GGA-PBEsol predicts that wurtzite CdTe in #186 has a formation energy of -0.4 eV/atom. Experiment gives CdTe (F-43m) a formation enthalpy of -101 kJ/mol (at 298 K, by metal solution calorimetry).